r²SCAN predicts that Ag4O12SbTa3 [R-3] has a mass per unit volume of 8.86 g/cm3, an E_hull (compound itself excluded from the hull) of 15 meV/atom and a cohesive energy of the solid of 5.55 eV atom⁻¹.
r2SCAN+U predicts that B2MnNaO5 [P1] has a largest atomic magnetic moment of 3.27 Bohr magnetons, a μ0M of 0.49 T and a ferromagnetic stabilization energy relative to the lowest competing magnetic order of 1 meV per magnetic atom.
r²SCAN predicts that LaO6Pd3 [C2/m] has a magnetic moment of 0.00 Bohr magnetons per atom.
HSE06+D3 gives AuKS [Cmcm] a computed smallest direct gap of 3.24 eV and a mass per unit volume of 5.86 g/cm3.
r2SCAN+U gives LiSn2VO6 [R-3] an E_f of -2.07 eV atom⁻¹.
r2SCAN+U+rVV10 predicts that Cl7MoRe [Cmc21] has a computed smallest direct gap of 1.48 eV.
r2SCAN+U predicts that molybdic anhydride [Cm] (NSP calculation) has a cell volume per atom of 13.7 Å³ per atom. In the lab, MoO3 (Pnma) shows a volume of 12.69 Å³/atom (diffraction).
GGA-PBE predicts that Ta7CoGe2 [Cmc21] has a cell volume per atom of 17.2 Å³ per atom.
HSE predicts that Cl2I4PtTl2 [P21/c] has a computed smallest direct gap of 1.54 eV.
r2SCAN+U predicts that CaCo3O5 [Cmcm] has a magnetic moment of 0.00 Bohr magnetons per atom.
HSE predicts that BeNaP [P63/mmc] has a computed bandgap energy of 2.18 eV.
r2SCAN+U predicts that F6FeLiMn [P312] has a largest atomic magnetic moment of 4.26 Bohr magnetons, a μ0M of 0.00 T and a ferromagnetic stabilization energy relative to the lowest competing magnetic order of -76.9 meV per magnetic atom.
r2SCAN+rVV10 predicts that Ba2CaI3Br3 [P3] has an E_f of -2.22 eV atom⁻¹.
r2SCAN+rVV10 predicts that bromine(I) chloride [P-1] has a mass per unit volume of 3.31 g/cm3, an E_hull (compound itself excluded from the hull) of 79 meV/atom and a cohesive energy of the solid of 1.45 eV atom⁻¹.
r²SCAN predicts that Co9H2Ni [R-3m] (remark: the magnetic order is undecided) has a magnetic moment of 1.36 Bohr magnetons per atom.
r2SCAN+U predicts that F4FeIn2 [I4/mmm] has a mass per unit volume of 4.99 g/cm3 and an E_hull (compound itself excluded from the hull) of 120 meV/atom.
r2SCAN+rVV10 predicts that InRbTe2 [I4/mcm] has a cell volume per atom of 35.9 Å³ per atom.
r²SCAN predicts that Cs2PtAs4 [P42/mmc] has an E_f of -0.36 eV atom⁻¹.
GGA-PBEsol predicts that Ga2La [P6/mmm] has a mass per unit volume of 6.67 g/cm3 and a D(EF) of 0.53 per eV per atom.
r2SCAN, from the elastic constants predicts that VFe3 [P4/mmm] has a longitudinal elastic wave velocity of the polycrystalline aggregate of 6.01 km/s, a polycrystalline transverse sound velocity of 3.45 km/s and a Debye characteristic temperature from elastic data of 495 K.
r²SCAN gives CeGaOs [C2/m] a magnetic moment of 0.00 Bohr magnetons per atom.
GGA-PBE predicts that CoH6KSr [F-43m] has a magnetic moment of 0.00 Bohr magnetons per atom.
r²SCAN gives AlCdGeN3 [Cc] a magnetic moment of 0.00 Bohr magnetons per atom.
HSEsol predicts that KCdAs [P-6m2] has a computed bandgap energy of 0.32 eV.
r²SCAN predicts that ScNbO4 [P-1] has a magnetic moment of 0.00 Bohr magnetons per atom.
r²SCAN gives A15 Nb3Al [Pm-3n] a magnetic moment of 0.00 Bohr magnetons per atom.
r²SCAN predicts that Ce3Co2B2N3 [I4/mmm] has an E_f of -1.19 eV atom⁻¹.
r²SCAN predicts that SrMn2Sb2 [P-3m1] has a modulus of elasticity in shear of 27 GPa and a Young's modulus E of 67 GPa.
r²SCAN gives O8RbW3 [P-3m1] a magnetic moment of 0.00 Bohr magnetons per atom.
GGA-PBE gives C2LaO6Rb [Pmc21] a magnetic moment of 0.00 Bohr magnetons per atom.
r2SCAN+U gives CrF4K [P4/mmm] a magnetic moment of 0.00 Bohr magnetons per atom.
HSE06 under pressure (with r2SCAN's cells and pressures) gives K2SiZn [Cmcm] a HSE06 band gap volume deformation potential of 0.71 eV and a dE_g/d ln V of the lowest direct gap (HSE06) of 0.99 eV.